formula & space group & case & experiment & method & remark & cell volume per atom [A^3/atom] \\
\hline
CoGe$_{2}$Ir & Pmn2$_{1}$, #31 & +2% uniaxial strain parallel to [010] & - & DFT (r2SCAN) & - & 14.4 \\
MgN$_{2}$Ti$_{3}$ & P6$_{3}$/mmc, #194 & - & - & SG4 & - & 12.7 \\
GaIr$_{2}$Mg & Fm$\bar{3}$m, #225 & - & - & PET-OMat-S (machine-learned potential) & - & 14.5 \\
antiperovskite Mn3ZnN & Pm-3m & - & volume = 11.88 Å³/atom (diffraction) & DFT (r2SCAN) & - & 12.4 \\
AlAs$_{2}$In$_{3}$P$_{2}$ & Cmm2, #35 & - & - & DFT (r2SCAN) & - & 25.6 \\
Ge$_{4}$Pb$_{3}$Si & R3m, #160 & - & - & PET-OMAD-S (machine-learned potential) & - & 27.4 \\
CaCuSn & P4/nmm & - & - & r2SCAN-L & - & 23.3 \\
CsF$_{6}$KPb & P3m1, #156 & (0001) plane strained biaxially by -2% & - & OFR2 & - & 17.3 \\
MnAl & P4/mmm & at 5 GPa & - & MACE-MPA-0 (machine-learned potential) & - & 12.5 \\
BaMg$_{2}$N$_{2}$ & P$\bar{3}$m1, #164 & - & - & DFT (PBEsol) & - & 15.5 \\
S$_{4}$SeSn$_{5}$ & I4/mmm, #139 & - & - & DFT (PBEsol) & - & 24.1 \\
La$_{4}$O$_{4}$STe & Cmmm, #65 & - & - & r2SCAN+rVV10 & - & 20.9 \\
AuPS$_{2}$ & Cm, #8 & - & - & HSE06+D3 & - & 22.0 \\
MoCu3 & Pm-3m & - & - & DFT (r2SCAN) & not the ground state & 13.0 \\
TaVMoRu & F-43m & - & - & DFT (r2SCAN) & - & 15.0 \\
GaAl5N3P3 & P3m1 & - & - & DFT (r2SCAN) & - & 14.9 \\
Al$_{3}$InMn$_{2}$ & Fmmm, #69 & - & - & DFT (PBEsol) & - & 16.7 \\
ZnIn3AsSe4 & P1 & - & - & SCAN+rVV10 & - & 27.2 \\
Br$_{3}$Cl$_{2}$ISc$_{2}$ & P1, #1 & - & - & rVV10 & - & 31.0 \\
Ca2LaP2 & R-3m & - & - & rVV10 & - & 32.4 \\
Cu$_{2}$GaNi$_{2}$Zr & Imm2, #44 & (001) plane strained biaxially by +0.5% & - & DFT (r2SCAN) & - & 13.2 \\
RuTi$_{3}$ & P4/mmm, #123 & - & - & hybrid DFT (HSE06) & - & 15.7 \\
GaIn$_{3}$LuN$_{5}$ & R3m, #160 & - & - & PET-OMat-S (machine-learned potential) & - & 15.4 \\
VCo3Zn2 & P4/mmm & - & - & DFT (PBEsol) & - & 11.3 \\
Ga$_{2}$PtRhTi$_{2}$ & P$\bar{6}$m2, #187 & - & - & rVV10 & - & 15.5 \\
Au$_{2}$GaSnSr & Imm2, #44 & - & - & r2SCAN-L & - & 23.7 \\
BiCdClO$_{2}$ & P2$_{1}$/m, #11 & - & volume = 18.65 Å³/atom (293 K, diffraction) & SevenNet-0+D3(BJ) (machine-learned potential) & - & 19.1 \\
HgMg$_{3}$S$_{4}$ & P$\bar{4}$3m, #215 & under an applied pressure of 1 GPa & - & r2SCAN+D4 & - & 22.8 \\
tetragonal HfO$_{2}$ & - & - & HfO2 (P21/c): volume = 11.53 Å³/atom (diffraction) & hybrid DFT (HSE06) & - & 10.9 \\
GeSiZr$_{2}$ & Pmn2$_{1}$, #31 & - & - & PET-MAD-S 1.6 (machine-learned potential) & - & 18.3 \\
alpha-O$_{5}$V$_{2}$ & - & (100) plane strained biaxially by -1.5% & unstrained O5V2 (Pmmn): volume = 12.65 Å³/atom (diffraction) & DFT (r2SCAN) & - & 12.5 \\
InGa3N4 & R3m & - & - & DFT (r2SCAN) & - & 12.4 \\